Calculated properties

| compound | symmetry | system | theory | remark | result | expt. |
|---|---|---|---|---|---|---|
| scheelite-type potassium periodate | - | - | LDA | - | lattice constant a 5.601 Å; lattice constant c 11.924 Å | a = 5.75, c = 12.63 Å (tetragonal) |
| rock-salt YSb | Fm-3m | - | HSE06+D3 | - | elastic constant C33 183 GPa; elastic constant C44 27.6 GPa; elastic constant C66 27.6 GPa | - |
| Ca10Ge16B6O51 | Pba2, No. 32 | - | r²SCAN0 | - | theoretical least direct gap 6.40 eV | - |
| ZrSeS | P3m1, No. 156 | - | BLYP | it relaxed far from the starting structure | volume 46.7 Å³ per atom | - |
| zincochromite (zinc chromite) | - | - | RPBE | - | isotropic shear modulus 65.9 GPa; isotropic Young's modulus 174 GPa; isotropic Poisson's ratio 0.321; elastic constant C11 234 GPa; elastic constant C12 126 GPa; elastic constant C13 126 GPa | - |
| rock-salt silver bromide | - | single point on the r2SCAN geometry | LC-ωPBE | - | theoretical least direct gap 8.86 eV | AgBr (phase not stated): smallest direct gap = 4.44 eV (4.2 K, exciton peak plus binding energy, optical absorption) |
| violet tungsten oxide | P2/m, No. 10 | - | RPBE | - | magnetic moment 0.00 μB per atom | - |
| α-titanium silicon carbide | - | - | MS2 | - | isotropic shear modulus 152 GPa; isotropic Young's modulus 363 GPa; isotropic Poisson's ratio 0.193; elastic constant C11 391 GPa; elastic constant C12 91.1 GPa; elastic constant C13 107 GPa | shear modulus = 143.8 GPa, Young's modulus = 343 GPa (300 K, resonant ultrasound spectroscopy), Poisson's ratio = 0.2 (298 K) |
| full-Heusler Co2MnGe | - | - | HSEsol | - | volume 11.3 Å³ per atom | - |
| Mo5Ge3 | P63/mcm, No. 193 | - | r²SCAN+D3 | - | magnetic moment 0.03 μB per atom | - |
| Sn2Ta2O7 | Fd-3m, No. 227 | - | HSE06 | - | lattice constant a 10.617 Å | a = 10.57 Å (sukulaite) |
| η-AuSn4 | Ccce | - | r²SCAN+D4 | - | lattice constant a 6.547 Å; lattice constant b 11.798 Å; lattice constant c 6.507 Å | a = 6.547, b = 11.757, c = 6.496 Å (X-ray diffraction, on the paper's own axes) |
| CeNiC2 | Amm2, No. 38 | - | r²SCAN+rVV10, Reuss's bound, as under hydrostatic pressure | - | bulk modulus 141 GPa | - |
| siderite (iron carbonate) | R-3c, No. 167 | - | PBE+D3 | D3 may have made this false | spin moment of Fe 3.36 μB | ordered moment = 5 μB (calcite type, for Fe, neutron diffraction) |
| ilmenite iron(II) titanate | - | - | revPBE | - | formation energy -2.07 eV per atom | formation enthalpy = -1233.3 kJ/mol (ilmenite, 298 K) |
| Tm2ZnS4 | Pnma | - | PBEsol | - | volume 22.5 Å³ per atom | volume = 23.21 Å³/atom (diffraction) |